With PET-OMat-S (machine-learned potential), we obtain for Bi3Sb in Pm (remark: without LO-TO splitting) a highest-frequency Γ mode without LO–TO splitting of 129 cm^-1. Calculations on hexagonal AlBNAs in P$\bar{6}$m2 with PBEsol+D3 (remark: doubtful: it includes the strain energy of another functional's geometry) yield a heat of formation of -0.24 eV/atom. With PBEsol, we obtain for orthorhombic MgCoF$_4$ in Cmmm a total magnetic moment per atom of 0.50 μB per atom. With PBE, we obtain for monoclinic GeSiO$_4$ in C2 (-0.75% (001) biaxial strain) a V/N of 15.9 Å³/atom. Calculations on orthorhombic SnSi$_3$ in Fmm2 (+1.5% (010) biaxial strain) with SevenNet-l3i5 (machine-learned potential) yield a lowest optical phonon frequency at Γ (imaginary shown as negative) of 135.1 cm^-1. Calculations on trigonal Mg$_2$Cd$_4$S$_3$Te$_3$ in P3m1 with PET-OMat-S (machine-learned potential) yield a heat of formation of -0.71 eV/atom. With r²SCAN, we obtain for orthorhombic scandium orthoniobate in Cmmm a hole eff. mass (directional harmonic avg.) of 2.162 m0. Calculations on rhombohedral Sc$_3$InN$_4$ in R$\bar{3}$m (-3% (0001) biaxial strain) with PBEsol yield a strain along the (0001) plane normal of 1.562 %. Calculations on monoclinic CdZnMo$_2$O$_8$ in P2 (under biaxial strain of +1.6% in the (100) plane, other dimensions fixed) with PET-OMat-S (machine-learned potential) yield an elastic strain energy of 4.276 meV atom⁻¹ and an average in-plane stress (tensile positive) of 3.280 GPa. With PBEsol+D3(BJ), we obtain for rhombohedral Ga$_5$AlN$_6$ in R3 (remark: doubtful: it includes the strain energy of another functional's geometry) a heat of formation of -0.74 eV/atom. With PBE+D3(BJ), we obtain for trigonal In$_3$GaSe$_4$ in P3m1 a theoretical bandgap of 0.26 eV. Calculations on trigonal BeCdO$_2$ in P3m1 with SevenNet-0 (machine-learned potential) yield a heat of formation of -1.59 eV/atom. Calculations on trigonal SiGe in P$\bar{3}$m1 with Tersoff (force field) yield a lowest optical phonon frequency at Γ (imaginary shown as negative) of 142.7 cm^-1. With PW91, we obtain for trigonal InGa$_2$P$_2$As in P3m1 a hole eff. mass (directional harmonic avg.) of 0.089 m0. With PBEsol+D3(BJ), we obtain for RbCaBr2I in Pmma a theoretical direct band gap of 3.560 eV. With LDA, we obtain for trigonal SnSiC$_2$ in P3m1 an electron effective mass of 0.34 m0. Calculations on pyrophanite (manganese metatitanate) (-3% (0001) biaxial strain) with PBEsol yield a V/N of 10.2 Å³/atom. When unstrained MnTiO3 (R-3) is measured, the volume is 10.89 Å³/atom (diffraction). Calculations on cubic Ag$_2$NiSn in F$\bar{4}$3m (-1% uniaxial deformation along [001]) with PBEsol yield a density of states N(E) averaged over approximately E$_F$ ± 0.2 eV of 0.416 states/eV per atom, an average v$_F$ of 8.024 10⁵ m/s, an elastic strain energy of 0.261 meV atom⁻¹ and a tension-positive uniaxial stress of -0.253 GPa. Calculations on a 2D sheet of ReW$_2$S$_3$Se$_3$ with r²SCAN yield a density of states N(E) averaged over approximately E$_F$ ± 0.2 eV of 0.712 states/eV per atom. Calculations on rhombohedral Mn$_3$Fe$_8$Co in R32 (-0.75% uniaxial deformation along [1$\bar{1}$00]) with PBEsol yield a density of states N(E) averaged over approximately E$_F$ ± 0.4 eV of 1.271 states/eV per atom, an elastic strain energy of 0.871 meV atom⁻¹ and a tension-positive uniaxial stress of -3.682 GPa. With PET-MAD-S 1.6 (machine-learned potential), we obtain for tetragonal In$_2$YAlN$_4$ in I$\bar{4}$2m a G$_{VRH}$ of 51.17 GPa, a Young's modulus E in the Hill approximation of 137.0 GPa, an elastic stiffness c11 of 195.5 GPa, an elastic stiffness c12 of 121.5 GPa, an elastic stiffness c13 of 125.0 GPa and an elastic stiffness c33 of 151.7 GPa. With LDA, we obtain for melonite (nickel ditelluride) a V/N of 21.4 Å³/atom. In the lab, NiTe2 (P-3m1) shows a volume of 22.94 Å³/atom (diffraction). Calculations on a sheet of MoSnS2Te2 with PBE (remark: doubtful) yield a work function φ of 4.78 eV. With PET-OMat-S (machine-learned potential), we obtain for NaScFe2O4 in P4/mmm a V/N of 12.1 Å³/atom.